Computed values

Compound	Symmetry	Case	measured	Method	Result
tetragonal ordered Al0.5Ga0.5N	P4/mmm	+1% strain applied along the [110] axis	Al0.5Ga0.5N (alloy, P63mc): electronic permittivity 4.4 (film, in the basal plane, infrared ellipsometry)	PBEsol	lowest optical phonon at the zone centre (negative if imaginary) 208.7 cm⁻¹; mean electronic relative permittivity 6.528
chalcopyrite magnesium silicon nitride	-	-	-	PBEsol	lowest optical phonon at the zone centre (negative if imaginary) 292.0 cm⁻¹
wurtzite gallium(III) nitride	-	-	electronic permittivity 5.5, refractive index 2.5 (wurtzite, 298 K, near band gap energy)	PBE	lowest optical phonon at the zone centre (negative if imaginary) 137.6 cm⁻¹; mean electronic relative permittivity 5.991; long-wavelength refractive index (mean over directions) 2.448
L12 PdCu3	Pm-3m	+2% biaxial strain in the (111) plane, other dimensions held	-	PBEsol	lowest optical phonon at the zone centre (negative if imaginary) 135.3 cm⁻¹
trigonal GeMgO4Zn2	P3m1	-	-	MACE-MPA-0 (machine-learned potential)	lowest optical phonon at the zone centre (negative if imaginary) 26.86 cm⁻¹
tetragonal CaGe3S2Se2	P4/mmm	-	-	PET-MAD-S 1.6 (machine-learned potential)	lowest optical phonon at the zone centre (negative if imaginary) -157.2 cm⁻¹
wurtzite cadmium(II) selenide	-	-1% strain applied along the [0001] axis	-	PBEsol	lowest optical phonon at the zone centre (negative if imaginary) 32.33 cm⁻¹
cubic Cl3PSr3	Pm-3m	-	-	PBEsol	lowest optical phonon at the zone centre (negative if imaginary) 56.80 cm⁻¹; mean electronic relative permittivity 4.462; long-wavelength refractive index (mean over directions) 2.112; birefringence (extraordinary less ordinary index) 0.000
hexagonal TaTe2 (tantalum(IV) telluride)	P63/mmc	-	-	LDA	lowest optical phonon at the zone centre (negative if imaginary) 28.21 cm⁻¹
LaYAl2O6	R32	-	-	MACE-MPA-0 (machine-learned potential)	lowest optical phonon at the zone centre (negative if imaginary) -76.40 cm⁻¹
hcp rhenium	P63/mmc	+1.5% isotropic strain within the (0001) plane	-	PET-OMAD-S (machine-learned potential)	lowest optical phonon at the zone centre (negative if imaginary) 112.8 cm⁻¹
orthorhombic ordered Si0.5Ge0.5	Pmna	applied [100]–[010] shear of +3%	-	PBE	lowest optical phonon at the zone centre (negative if imaginary) 72.15 cm⁻¹